First-principles data

According to r²SCAN+rVV10, Cs₁₀O₃I₄ (space group I4/mmm) has an average Bader charge of Cs of 0.77 e, an average Bader charge of O of -1.49 e and an average Bader charge of I of -0.81 e.
According to r2SCAN meta-GGA, MgTa2Rh3Sb3 (space group Cc) has an electron effective mass m* of 0.81 m₀.
According to r2SCAN meta-GGA, HgSc(CO3)2 (space group P-1) has an EFG Vzz (Sc) of -2.20 ×10²¹ V/m², a ηQ(Sc) of 0.31, a magnitude of the Sc quadrupole coupling constant of 11.7 MHz and a highest NQR transition frequency for Sc of 2.48 MHz.
According to HSE06 hybrid DFT, MnV₃Se₆ (space group R3) has a computed single-spin-channel band gap of 1.56 eV.
According to r2SCAN meta-GGA, EuMnOSe (space group Cmc2₁) has a shortest Mn–O distance of 1.96 Å, a shortest Eu–O distance of 2.41 Å and a shortest Mn–Se distance of 2.58 Å.
According to r²SCAN+U, RbWF₆ (space group P1̄) has a magnetization of 0.091 T.
According to r2SCAN meta-GGA, BaCu₂In (space group P6₃/mmc) has an EFG Vzz (Ba) of -12.2 ×10²¹ V/m², a ηQ(Ba) of 0.00, a magnitude of the Ba quadrupole coupling constant of 69.8 MHz, a highest NQR transition frequency for Ba of 34.9 MHz, an EFG Vzz (Cu) of 6.12 ×10²¹ V/m² and a ηQ(Cu) of 0.00.
At the r2SCAN meta-GGA level, BaMgAu₂In (space group I4̄m2) shows a spectral width of the hyperbolic regime of 0.00 eV and an average interband dielectric loss factor ε″ over the 800–2500 nm band of 35.
At the r2SCAN meta-GGA level, Y₂MnAl₃ (space group R3̄m) (remark: metallic, and in good metals electrons carry most of the heat) shows a B/G ratio of 1.29, a speed of longitudinal sound waves of 6.10 km/s, a shear wave velocity of 3.76 km/s, a vm of 4.15 km/s, a Debye temp. of 455 K and a κL,min of 1.0 W/m-K.
According to r²SCAN+rVV10, BaHo₂Te₄ (space group Pnma) has a tellurium 5p band centre (filled states only, valence band top at zero) of -2.04 eV.
At the r2SCAN meta-GGA level, V₂WCr (space group Fm3̄m) shows an unscreened Drude plasma frequency ħω_p of 5.03 eV, a position of the lowest plasmon resonance of 12.13 eV, a solar absorptance αs (opaque) of 37 %, a visible transmittance T_vis at a film thickness of 10 nm of 14 % and an average interband dielectric loss factor ε″ over the 800–2500 nm band of 48.
According to r2SCAN meta-GGA, Cs₂Tl₃F₅ (space group C2/m) has an avg. Bader vol. (Cs) of 35.0 Å³, an avg. Bader vol. (Tl) of 29.2 Å³ and an avg. Bader vol. (F) of 16.4 Å³.
At the r²SCAN + SOC level, K(H₂S)(SH) (space group Cmc2₁) shows an energy separation of the spin-split valence bands of 0.00 meV and a spin-orbit-induced spin splitting in the conduction band of 1 meV.
According to r²SCAN+U, NaPuW₂O₈ (space group I4̄) has an EFG Vzz (Na) of -0.31 ×10²¹ V/m², a ηQ(Na) of 0.05, a magnitude of the Na quadrupole coupling constant of 0.783 MHz and a highest NQR transition frequency for Na of 0.392 MHz.
At the HSE06 hybrid DFT level, Na₃LiTh₂S₆ (space group C2/m) shows a computed energy gap of 3.7 eV.
At the r2SCAN meta-GGA level, V₂Ru₂Ge (space group R3̄m) shows an avg. Bader vol. (V) of 10.0 Å³, an avg. Bader vol. (Ru) of 16.4 Å³ and an avg. Bader vol. (Ge) of 13.4 Å³.
According to r2SCAN meta-GGA, CaRhAsF (space group P4/nmm) has an average interband dielectric loss factor ε″ over the 800–2500 nm band of 6.4.
At the r2SCAN meta-GGA level, ErTiSi (space group P4/nmm) shows an interband contribution to ε2 at 0.5 eV of 20, an interband contribution to ε2 at 0.75 eV of 20, an interband contribution to ε2 at 1 eV of 19, an interband contribution to ε2 at 1.25 eV of 24, an interband contribution to ε2 at 1.5 eV of 17 and an interband contribution to ε2 at 2 eV of 19.
According to r²SCAN+U, Ca₂VO₄ (space group P2₁/c) has a mean atomic volume of 13 Å³ per atom.
According to r2SCAN meta-GGA, EuPdIn (space group Pnma) has a C11 of 90.2 GPa, a C12 of 52.8 GPa, a C13 of 41.6 GPa, a C22 of 89.4 GPa, a C23 of 67.9 GPa and a C33 of 102 GPa.
At the r²SCAN+U level, Mn₃SnO₈ (space group R3̄m) shows an enthalpy of formation of -1.7 eV/atom.
According to r2SCAN meta-GGA, NaInCr4S8 (space group F-43m) has an energy above the convex hull of 8 meV per atom, a cohesive energy of 3.99 eV/atom and a density of 3.62 g/cm³.
According to r2SCAN meta-GGA, Ti₅Mn₄Au (space group P4/mmm) has an avg. Bader vol. (Ti) of 10.4 Å³, an avg. Bader vol. (Mn) of 17.0 Å³ and an avg. Bader vol. (Au) of 22.4 Å³.
At the r²SCAN+rVV10 shifted to the HSE06 gap level, BaBiAuSe₃ (space group P2₁/m) shows a long-wavelength index of refraction of 3.05, an ion-clamped dielectric constant of 9.31, a real part of the complex refractive index at 589 nm of 3.53, a birefringence in the long-wavelength limit of 0.134, an optical anisotropy Δn (589 nm) of 0.164 and an absorption threshold for vertical transitions at α = 1 μm⁻¹ of 1.38 eV.
In experiments on CrSi2 (P6222), the C11 is 372.2 GPa (single crystal), the C12 is 45.3 GPa (single crystal), the C13 is 82.6 GPa (single crystal), the C33 is 385.2 GPa (single crystal) and the C44 is 149.1 GPa (single crystal). At the r2SCAN meta-GGA level, C40 CrSi₂ (space group P6₂22) shows a C11 of 452 GPa, a C12 of 71.2 GPa, a C13 of 112 GPa, a C33 of 455 GPa and a C44 of 169 GPa.
At the r2SCAN meta-GGA level, La₄PdSi₃ (space group Pmm2) shows an EFG Vzz (Pd) of 14.3 ×10²¹ V/m², a ηQ(Pd) of 0.10, a magnitude of the Pd quadrupole coupling constant of 228 MHz and a highest NQR transition frequency for Pd of 68.1 MHz.
According to r²SCAN+U, FePd3O6 (space group Cmmm) has a total magnetic moment per atom of 0.0 μB per atom.
According to r2SCAN meta-GGA, Ba₂ScO₃Br (space group P4/nmm) has an electron DOS effective mass of 0.82 m₀, an effective density of states in the conduction band at 300 K of 1.9e+19 cm⁻³, an energy separation between the two lowest conduction bands of 0.42 eV, an effective mass of holes of 2.6 m₀, a hole density-of-states effective mass of 4.5 m₀ and an effective density of states at the valence band edge at 300 K of 2.4e+20 cm⁻³.
According to r2SCAN meta-GGA, VCrAl (space group C2/m) has an EFG Vzz (V) of 3.07 ×10²¹ V/m², a ηQ(V) of 0.28, a magnitude of the V quadrupole coupling constant of 3.86 MHz, a highest NQR transition frequency for V of 0.820 MHz, an EFG Vzz (Cr) of -3.59 ×10²¹ V/m² and a ηQ(Cr) of 0.50.
At the r²SCAN+rVV10 level, SiBrCl (space group Cc) shows an electron effective mass m* of 0.47 m₀.
At the r2SCAN meta-GGA level, TiCu₄Zn (space group F4̄3m) shows a plasma frequency ωp of 1.65 eV, a root-mean-square Fermi velocity of 2.29 ×10⁵ m/s and a product of electrical resistivity ρ and carrier mean free path λ of 45.4 ×10⁻¹⁶ Ω m².
At the HSE06 hybrid DFT level, Pt₂Te₂Se (space group R3̄m) shows a computed energy gap including spin-orbit interaction of 0.00 eV.